Compound & Space group & System & Theory & Cell volume per atom [A^3/atom] & expt. \\
\hline
Rb & I41/amd & - & DFT-LDA & 81.7 & Rb (Im-3m): volume 88.14 Å³/atom (77 K, diffraction) \\
C4H8I4Sn & P-421c & +0.5% biaxial strain in the (110) plane & r2SCAN+D3(BJ) & 18.8 & unstrained C4H8I4Sn (P-421c): volume 19.25 Å³/atom (298 K, diffraction) \\
SrAuAs (strontium gold arsenide) & P-6m2 & -1.2% (0001) biaxial strain & TM & 24.0 & - \\
Ru$_6$BSi$_2$ & P-62m & - & HSEsol & 11.9 & - \\
NaCaCoH$_6$ (sodium calcium cobalt hydride) & F-43m & - & SCAN & 9.3 & - \\
Bi$_4$SnS$_4$ (bismuth tin sulfide) & C2/m & - & DFT (PBEsol) & 29.3 & - \\
VCrB$_2$ (vanadium chromium boride) & Pm & - & DFT (r2SCAN) & 8.6 & - \\
o-Zr$_3$N$_4$ & - & - & hybrid DFT (HSE06) & 12.3 & Zr3N4 (I-43d): volume 10.94 Å³/atom (diffraction) \\